[r2SCAN+D3(BJ)-ATM] monoclinic In3Al2N3P2 in Cm, neutral In vacancy defect (VIn) (site 3 of 3), 30-atom cell: calculated largest eigenvalue gap in the neighborhood of the Fermi level = 0.222 eV, calculated E_LUMO − E_HOMO = 0.016 eV
[HSE06 hybrid DFT] monoclinic Bi3GaO6 in P21/c, N replacing O (NO) (site 2 of 3), 1 in 24 (remark: doubtful): calculated largest eigenvalue gap in the neighborhood of the Fermi level = 1.473 eV
[CAM-B3LYP] baddeleyite-type TaNO, As replacing N (AsN), 1 in 16 (remark: doubtful: the cell isn't fully relaxed): calculated largest eigenvalue gap in the neighborhood of the Fermi level = 4.904 eV, calculated E_LUMO − E_HOMO = 4.904 eV [lab value: undoped TaNO (P21/c): band gap = 2.5 eV]
[evGW@r2SCAN] ferroelectric lithium niobate in R3c, neutral F interstitial (F(i)), 40-atom cell (remark: doubtful): calculated largest eigenvalue gap in the neighborhood of the Fermi level = 3.392 eV [lab value: undoped LiNbO3 (R3c): optical gap = 3.91 eV (UV absorption edge at an absorption coefficient of 20 cm-1)]
[DFT-LDA] monoclinic silver tricyanomethanide in Cm: calculated largest eigenvalue gap in the neighborhood of the Fermi level = 3.290 eV, calculated E_LUMO − E_HOMO = 3.290 eV
[HISS] wolframite indium tantalate: calculated largest eigenvalue gap in the neighborhood of the Fermi level = 6.321 eV, calculated E_LUMO − E_HOMO = 6.321 eV
[TPSS] trigonal SrSnF6 in P312, neutral Li interstitial (Li(i)), 24-atom cell: calculated largest eigenvalue gap in the neighborhood of the Fermi level = 5.471 eV, calculated E_LUMO − E_HOMO = 0.000 eV
[HSE06 hybrid DFT] BaSF in C2/m, Cs substituting for Ba, 1 in 8: calculated largest eigenvalue gap in the neighborhood of the Fermi level = 3.030 eV, calculated E_LUMO − E_HOMO = 0.389 eV, net spin magnetization integrated over the cell = 1 μ_B, maximum site-projected spin moment = 0.208 μ_B [lab value: undoped BaSF (C2/m): band gap = 2.7 eV (optical reflectance)]
[HSE06 hybrid DFT] Cu2HgSiS4 in Pmn21, Au substituting for Hg, 1 in 4 (remark: doubtful: the k-mesh, or the interpolation on it, may be too coarse): calculated largest eigenvalue gap in the neighborhood of the Fermi level = 1.654 eV
[HSE06 hybrid DFT] rutile GeO2 in P42/mnm, Te substituting for Ge, 1 in 8: calculated largest eigenvalue gap in the neighborhood of the Fermi level = 1.711 eV, calculated E_LUMO − E_HOMO = 1.711 eV [lab value: undoped GeO2 (rutile, P42/mnm): optical gap = 5.35 eV (direct-allowed transition)]
[HSE06 hybrid DFT] triclinic ZnAl2SeTe3 in P1: calculated largest eigenvalue gap in the neighborhood of the Fermi level = 2.455 eV, calculated E_LUMO − E_HOMO = 2.455 eV
[HSE06 hybrid DFT] triclinic LuAlNb2O8 in P1: calculated largest eigenvalue gap in the neighborhood of the Fermi level = 4.903 eV, calculated E_LUMO − E_HOMO = 4.903 eV
[SOGGA] tetragonal CdZn3Te4 in P-4m2: calculated largest eigenvalue gap in the neighborhood of the Fermi level = 0.930 eV, calculated E_LUMO − E_HOMO = 0.930 eV
[HSE06 hybrid DFT] monoclinic Mg3CdSn2O8 in C2/m: calculated largest eigenvalue gap in the neighborhood of the Fermi level = 3.040 eV, calculated E_LUMO − E_HOMO = 3.040 eV
[HSE06 hybrid DFT] BaCrSn2F8 in P-1, In substituting for Sn, 1 in 6 (remark: doubtful): calculated largest eigenvalue gap in the neighborhood of the Fermi level = 1.696 eV
[GW (G0W0@r2SCAN)] MgHgSe2 in P1: calculated largest eigenvalue gap in the neighborhood of the Fermi level = 1.878 eV, calculated E_LUMO − E_HOMO = 1.878 eV
[HSE06 hybrid DFT] TlSbO3 in R-3, Cl substituting for O, 1 in 18 (remark: doubtful: it relaxed to a cell whose proportions differ from the given one's by over 8%): calculated largest eigenvalue gap in the neighborhood of the Fermi level = 1.848 eV, calculated E_LUMO − E_HOMO = 1.398 eV, net spin magnetization integrated over the cell = 1 μ_B, maximum site-projected spin moment = 0.163 μ_B
[PBE0-1/3] orthorhombic InGa3As2Sb2 in Cmm2, neutral As-on-Sb antisite defect (AsSb), 32-atom cell: calculated largest eigenvalue gap in the neighborhood of the Fermi level = 1.318 eV, calculated E_LUMO − E_HOMO = 1.318 eV
[TPSSh] triclinic Hg6SSe2Te3 in P1, neutral Se-on-Te antisite defect (SeTe) (site 1 of 3), 36-atom cell (remark: doubtful): calculated largest eigenvalue gap in the neighborhood of the Fermi level = 0.275 eV, calculated E_LUMO − E_HOMO = 0.275 eV
[GW (G0W0@r2SCAN)] triclinic Mg3Cd4S4Se3 in P1, P replacing S (PS) (next to 1 Cd and 3 Mg), 1 in 8: calculated largest eigenvalue gap in the neighborhood of the Fermi level = 1.265 eV, calculated E_LUMO − E_HOMO = 1.012 eV
[PBEsol+SOC] SrAl4O7 in C2/c: calculated largest eigenvalue gap in the neighborhood of the Fermi level = 3.769 eV, calculated E_LUMO − E_HOMO = 3.769 eV [lab value: SrAl4O7 (C2/c): optical gap = 5.11 eV (powder, doped with 15% Dy3+, combustion synthesis, UV absorption)]
[HSE06 hybrid DFT] rhombohedral Al2PAs in R3m: calculated largest eigenvalue gap in the neighborhood of the Fermi level = 1.965 eV, calculated E_LUMO − E_HOMO = 1.965 eV
[HSE06 hybrid DFT] orthorhombic HgZn3Te4 in Pmm2, Bi replacing Zn (BiZn) (site 1 of 2), 1 in 12: calculated largest eigenvalue gap in the neighborhood of the Fermi level = 1.375 eV, calculated E_LUMO − E_HOMO = 0.000 eV
[DFT-LDA] beta-NaFeO2-type magnesium silicon nitride, vanadium replacing Si, 1 in 8: calculated largest eigenvalue gap in the neighborhood of the Fermi level = 2.565 eV, calculated E_LUMO − E_HOMO = 0.076 eV [lab value: undoped MgSiN2 (wurtzite-type superstructure, orthorhombic, Pna21): band gap = 5.6 eV (powder, X-ray absorption and emission spectroscopy)]
[HISS] orthorhombic YAlGeO5 in Pbam: calculated largest eigenvalue gap in the neighborhood of the Fermi level = 7.148 eV, calculated E_LUMO − E_HOMO = 7.148 eV
[HSE06 hybrid DFT] rock-salt magnesium oxide, Ga replacing Mg (GaMg), 3.7% Ga: calculated largest eigenvalue gap in the neighborhood of the Fermi level = 4.412 eV, calculated E_LUMO − E_HOMO = 0.800 eV [lab value: undoped MgO (Fm-3m): band gap = 7.8 eV (direct)]
[HSE06 hybrid DFT] trigonal Mg3Nb6O11 in P-3m1, Ga replacing Mg (GaMg) (4-fold site), 1 in 6: calculated largest eigenvalue gap in the neighborhood of the Fermi level = 0.822 eV, calculated E_LUMO − E_HOMO = 0.000 eV
[HSE06 hybrid DFT] monoclinic Mg25Sn2Te27 in Cm, close pair: calculated largest eigenvalue gap in the neighborhood of the Fermi level = 1.779 eV, calculated E_LUMO − E_HOMO = 1.779 eV, energy of the pair relative to the two isolated defects = -0.035 eV
[HSE06 hybrid DFT] alpha-Zr2N2S, O replacing N (ON), 1 in 12 (remark: doubtful: the k-mesh, or the interpolation on it, may be too coarse): calculated largest eigenvalue gap in the neighborhood of the Fermi level = 1.447 eV [lab value: Zr2N2S (P63/mmc): optical gap = 2.9 eV (film, nanostructure, 99 nm, ellipsometry)]
[DFT-LDA] monoclinic KLiCd3O4 in Cm, Hg replacing Cd (HgCd) (site 2 of 3), 16.7% Hg: calculated largest eigenvalue gap in the neighborhood of the Fermi level = 0.671 eV, calculated E_LUMO − E_HOMO = 0.671 eV
[r2SCAN+D3(BJ)] orthorhombic Ga4TeSe3 in Pmn21, neutral Ga vacancy defect (VGa) (site 3 of 4), 32-atom cell: calculated largest eigenvalue gap in the neighborhood of the Fermi level = 1.090 eV, calculated E_LUMO − E_HOMO = 0.000 eV
[N12-SX] beta-molybdenum disilicide in P6222: calculated largest eigenvalue gap in the neighborhood of the Fermi level = 0.507 eV, calculated E_LUMO − E_HOMO = 0.507 eV